Simulation summary

crystal & space group & theory & remark & result & experiment \\
\hline
tetragonal CuIn$_4$ & P4/mmm & r²SCAN & - & average Bader charge of Cu -0.44 e; average Bader charge of In 0.11 e & - \\
monoclinic Ce$_3$Th$_2$O$_9$ & Cm & r2SCAN+U & - & shortest Ce–O distance 2.24 Å; shortest Th–O distance 2.37 Å & - \\
rhombohedral Cu$_3$Sn$_3$S$_8$ & R-3m & r²SCAN & - & net spin moment 0.07 Bohr magnetons per atom & - \\
trigonal K$_3$U$_2$ZrO$_9$ & P3m1 & HSE & - & maximum absolute local magnetic moment on U (atomic-sphere integration) 0.87 Bohr magnetons & - \\
trigonal FrCrMo$_2$O$_8$ & P-3m1 & r2SCAN+U & - & largest sphere-integrated spin magnetisation 2.37 Bohr magnetons & - \\
orthorhombic Y$_2$Co$_3$Al$_9$ & Cmcm & r²SCAN & - & C$_{44}$ 90.8 GPa; C$_{55}$ 93.8 GPa; C$_{66}$ 76.0 GPa & - \\
tetragonal CePdGa$_6$ & P4/mmm & r²SCAN & - & μ_0M_s 0.083 T; spin polarisation P(E$_F$) 4 % & saturation moment per atom = 0.1375 μB (layered tetragonal, single crystal, in a saturating field, 2 K, SQUID magnetization) \\
RhF3 & Pnma & r2SCAN shifted to the HSE06 gap & - & static index of refraction (electronic only) 2.06; electronic dielectric constant 4.23; refractive index at 589 nm 2.18; zero-frequency electronic birefringence Δn(0) 0.036; 589 nm birefringence 0.045; ν$_d$ 9.6 & - \\
hexagonal Mg$_2$Ga & P-62m & r²SCAN & metallic, and in good metals electrons carry most of the heat & bulk modulus divided by modulus of rigidity 2.02; longitudinal wave velocity 5.05 km/s; transverse speed of sound 2.76 km/s; mean sound speed 3.08 km/s; Debye temperature 339 K; glass limit of κ$_{lat}$ 0.81 W/mK & - \\
trigonal Rb$_3$Ca$_2$PbBr$_9$ & P-3m1 & r2SCAN+rVV10 shifted to the HSE06 gap & - & static index of refraction (electronic only) 1.78; electronic dielectric constant 3.16; refractive index at 589 nm 1.82; zero-frequency electronic birefringence Δn(0) 0.002; 589 nm birefringence 0.002; ν$_d$ 25 & - \\
rhombohedral HgMn$_3$O$_7$ & R-3 & r2SCAN+U & - & n(Hg 5d) per atom summed over filled states 9.8; mercury 5d band centre (filled states only, valence band top at zero) -4.98 eV; n(Mn 3d) per atom summed over filled states 4.8; manganese 3d band centre (filled states only, valence band top at zero) -3.99 eV; n(O 2p) per atom summed over filled states 4.9; oxygen 2p band centre (filled states only, valence band top at zero) -3.05 eV & - \\
SrPbF6 & Fm-3m & r²SCAN & - & enthalpy of formation -2.90 eV per atom & - \\
orthorhombic FeGeOS & P2$_1$2$_1$2$_1$ & r²SCAN & - & enthalpy of formation -0.79 eV per atom & - \\
Rb4Ta2S11 & Pca21 & r2SCAN+rVV10 & - & energy separation between the two highest valence bands 0.00 eV & - \\
rhombohedral SrRuO$_3$ & R-3c & r²SCAN & - & unscreened free-electron (Drude) plasma energy 3.03 eV; minimum unscreened ħω_p over polarizations 2.97 eV; position of the lowest plasmon resonance 1.21 eV; width Δ(ħω) of the transparency band above the plasmon 0.00 eV; fraction of incident sunlight absorbed by an opaque specimen 68 %; light transmittance τ$_v$ of a 10 nm layer 73 % & SrRuO3 (Pnma): plasma energy = 3.41 eV (film, Drude-Lorentz fit to ellipsometry) \\
Zr6AlS2 & Pnnm & r²SCAN & - & zz component of the Al electric-field-gradient tensor in its principal axis system 1.70 ×10²¹ V/m²; quadrupole asymmetry parameter for aluminum 0.84; Al NQCC (absolute value) 6.03 MHz; position of the highest-frequency peak in the aluminum NQR spectrum 1.64 MHz & - \\
bodieite (Bi$_2$(SO$_4$)(TeO$_3$)$_2$) & - & r²SCAN & - & C$_{44}$ 28.0 GPa; C$_{55}$ 32.0 GPa; C$_{66}$ 15.7 GPa; C$_{15}$ 3.6 GPa; C$_{25}$ -6.9 GPa; C$_{35}$ 6.5 GPa & - \\
monoclinic La$_4$Ni$_5$Cu$_2$ & P2/m & r²SCAN & - & n(Cu 3d) per atom summed over filled states 9.7; copper 3d band centre (filled states only, Fermi level at zero) -3.17 eV & - \\
monoclinic Ti$_2$Pd$_5$ & C2/c & r²SCAN & - & Bader volume averaged over Ti sites 9.6 Å3; Bader volume averaged over Pd sites 17.3 Å3 & - \\
Ca2PdAuN & P4/mmm & r²SCAN & - & N NQCC (absolute value) 1.27 MHz; position of the highest-frequency peak in the nitrogen NQR spectrum 0.950 MHz & - \\
triclinic C$_{12}$H$_{14}$ClN$_3$ & P-1 & r2SCAN+rVV10 & - & hole effective mass at 21° from the a axis 1.6 m_e; hole effective mass at 18° from [110] 5.2 m_e; m* of holes at 7° from the normal to (001) 29 m_e & - \\
triclinic MgGa$_2$VO$_6$ & P1 & r2SCAN+U & - & net spin moment 0.10 Bohr magnetons per atom & - \\
monoclinic Y$_8$GaSn$_2$ & C2/m & r²SCAN & - & orbital-resolved DOS at E$_F$ for Y 4d (eV⁻¹ per Y atom) 0.94; orbital-resolved DOS at E$_F$ for Ga 4s (eV⁻¹ per Ga atom) 0.017; orbital-resolved DOS at E$_F$ for Ga 4p (eV⁻¹ per Ga atom) 0.52; orbital-resolved DOS at E$_F$ for Sn 5s (eV⁻¹ per Sn atom) 0.018; orbital-resolved DOS at E$_F$ for Sn 5p (eV⁻¹ per Sn atom) 0.14 & - \\
rhombohedral Sc$_3$HfAu$_4$ & R-3m & r²SCAN & - & volume-normalized absorption cross section of a small nanosphere in water (400–700 nm) 24 μm²/μm³; volume-normalized absorption cross section of a small nanosphere in water (700–1350 nm) 9.6 μm²/μm³ & - \\